compound & symmetry & observed & method & remark & V/N [A^3/atom] \\
\hline
Ag$_{6}$ZnSn$_{2}$ & Immm & - & PET-OMat-S (machine-learned potential) & - & 20.0 \\
Ni$_{6}$Ga$_{8}$Al & R$\bar{3}$ & - & MACE-MPA-0 (machine-learned potential) & - & 14.1 \\
W$_{4}$Mo$_{3}$ & R3m & - & PET-OMat-S (machine-learned potential) & - & 16.0 \\
La2Au & Pnma & - & DFT (PBEsol) & - & 28.9 \\
NbCo$_{3}$Al$_{2}$ & P4/mmm & - & DFT (PBEsol) & - & 12.0 \\
NaLi7 & Im-3m & - & WC & - & 22.4 \\
KNa$_{2}$YCl$_{6}$ & R$\bar{3}$ & - & DFT (PBEsol) & - & 28.9 \\
Ga2Al2S2Te3Se & P1 & - & PET-OMAD-S (machine-learned potential) & - & 27.0 \\
Co$_{4}$Ni$_{5}$Cu & Cm & - & EAM (force field) & - & 11.1 \\
Hf$_{4}$RhPd & Cmmm & - & PET-OMat-S (machine-learned potential) & - & 19.1 \\
Ba$_{4}$SrCaO$_{6}$ & C2/m & - & rigid-ion Morse (force field) & - & 18.8 \\
CsScMnBr6 & P312 & - & HSE06 hybrid DFT & - & 38.4 \\
Ni3Fe2Pt & P1 & - & MACE-MPA-0 (machine-learned potential) & - & 12.2 \\
LuScH₂O₂Se₂ & Pm & - & HSE06 hybrid DFT & - & 15.2 \\
In$_{3}$PSb$_{2}$ & Cm & - & MACE-MPA-0 (machine-learned potential) & - & 32.7 \\
CdSnAsSb & Cm & - & PET-OMat-S (machine-learned potential) & - & 33.0 \\
MgLa2VO6 & R-3 & - & r2SCAN meta-GGA & - & 11.9 \\
Fe$_{5}$AlSi$_{4}$ & P4/mmm & - & DFT (PBEsol) & - & 10.4 \\
MgPb$_{4}$S$_{2}$Se$_{3}$ & R3m & - & PET-OMat-S (machine-learned potential) & - & 26.9 \\
MgCdGe & F$\bar{4}$3m & - & DFT (PBEsol) & - & 21.7 \\
In$_{4}$HgTe$_{3}$ & P2/c & - & DFT (PBEsol) & - & 28.8 \\
Y$_{2}$Au$_{2}$SiGe & Cm & - & SCAN+rVV10 & - & 20.3 \\
In$_{3}$Se & C2/m & - & SevenNet-l3i5 (machine-learned potential) & doubtful: it relaxed to a cell whose proportions differ from the given one's by over 8% & 27.9 \\
Pt$_{5}$Sn & Cmmm & - & r2SCAN meta-GGA & - & 16.0 \\
Sr$_{2}$UCoO$_{6}$ & Fm$\bar{3}$m & - & HSE06 hybrid DFT & - & 13.7 \\
La3Ni2IrZn3 & P-6 & - & PET-OMat-S (machine-learned potential) & - & 20.5 \\
AuBiOSe & Cmme & - & DFT (PBEsol) & - & 19.1 \\
Cr$_{2}$C (dichromium carbide) & I4/mcm & - & SevenNet-l3i5 (machine-learned potential) & - & 9.0 \\
MnIr$_{3}$ & P$\bar{6}$m2 & - & MACE-MPA-0 (machine-learned potential) & - & 13.8 \\
AgS$_{2}$ & Pa$\bar{3}$ & - & PET-OMAD-S (machine-learned potential) & - & 18.9 \\
Fe$_{2}$P$_{2}$O$_{7}$ (ferrous pyrophosphate) & C2/m & Fe2P2O7 (P21/c): volume = 10.37 Å³/atom (296 K, diffraction) & r²SCAN+rVV10 & - & 10.9 \\
InPd$_{4}$BiSb$_{2}$ & Imm2 & - & r2SCAN meta-GGA & - & 20.9 \\